DFT results

| Formula | Symmetry | Case | Theory | Calculated E_gap [eV] | experiment |
|---|---|---|---|---|---|
| Mg6AlIn | P4/mmm, tetragonal | - | HSE12 | 0.00 | - |
| Hf3Te2 | I4/mmm, tetragonal | - | rVV10 | 0.00 | - |
| SnSiO4 | Cmmm, orthorhombic | - | LDA (VWN) | 2.14 | - |
| CdZn6O7 | R3m, rhombohedral | - | WC | 0.22 | - |
| Sc3Hf2AlRh6 | Immm, orthorhombic | - | DFT-PBEsol | 0.00 | - |
| Sn2CGe | P-4m2, tetragonal | - | DFT (LDA) | 0.00 | - |
| Rb2MgI4 | I4/mmm | - | DFT-HSE06 | 3.53 | - |
| TiGaSi | Cmcm, orthorhombic | - | HISS | 0.00 | - |
| Sc4PtIr3 | I4/mmm, tetragonal | - | DFT-HSE06 | 0.00 | - |
| Na2YBiSe4 | P2/m, monoclinic | at the lattice parameters of Na2AcBiSe4 | DFT-HSE06 | 2.05 | - |
| rocksaline MgMoN2 | - | +4.5% biaxial strain parallel to (10-10) | vdW-DF3-opt1 | 0.66 | - |
| W6SiAs | Pm-3, cubic | - | r²SCAN-L | 0.00 | - |
| Na3TaS4 (sodium tetrathiotantalate) | I-42m, tetragonal | - | DFT-HSE06 | 3.77 | - |
| WNbS2Se2 | R3m | - | DFT-HSE06 | 0.00 | - |
| double perovskite Ba2ScNbO6 | - | at p = 8 GPa | DFT-r2SCAN | 3.32 | - |
| LiNO2 | Imm2, orthorhombic | - | DFT-HSE06 | 4.12 | - |
| BaSrMgAs2 | Cm | - | RS-DDH | 1.69 | - |
| CsKNaSb | P-3m1, trigonal | -3% axial strain in the [11-20] direction | DFT-PBEsol | 0.48 | - |
| K3RbCu2Sb2 | Pm, monoclinic | - | DFT-HSE06 | 1.74 | - |
| NaTlSeTe | I212121 | on the lattice of NaInSeTe | DFT-r2SCAN | 1.06 | - |
| In2PbI5Cl | P1, triclinic | - | DFT-PBEsol | 1.01 | - |
| YIn3 | I4/mmm, tetragonal | - | DFT-HSE06 | 0.00 | YIn3 (Pm-3m): band gap 0 eV (a metal, no gap) |
| Sc6Ir3NiPd2 | Cmmm, orthorhombic | - | optB88-vdW | 0.00 | - |
| MgCN2 | R-3m | at 8 GPa | AM05 | 3.61 | - |